Simulation summary

| Crystal | Space group | Case | experiment | Theory | Remark | Volume per atom [Å3/atom] |
|---|---|---|---|---|---|---|
| InAlS2 | C2/c | - | - | DFT-r2SCAN | - | 24.7 |
| tetragonal VNbWC3 | #107 | +0.5% [100] uniaxial strain | - | PET-MAD-S 1.6 (machine-learned potential) | - | 10.3 |
| AgBiOSe | P4/nmm | - | - | SevenNet-l3i5+D3(BJ) (machine-learned potential) | - | 18.7 |
| monoclinic Ti2Cu3 | #12 | - | Ti2Cu3 (I4/mmm): volume = 13.77 Å³/atom (diffraction) | HSEsol | - | 13.4 |
| Pt4AgTiCu4 | Pmmm | - | - | EAM (force field) | doubtful: it relaxed to a cell whose proportions differ from the given one's by over 8% | 13.8 |
| BaSrF2 | C2/m | - | - | DFT-PBEsol | - | 27.5 |
| rhombohedral CdZn4S2Te3 | #160 | - | - | DFT-HSE06 | - | 26.4 |
| orthorhombic LaZr2CoIr | #63 | - | - | DFT-r2SCAN | - | 21.4 |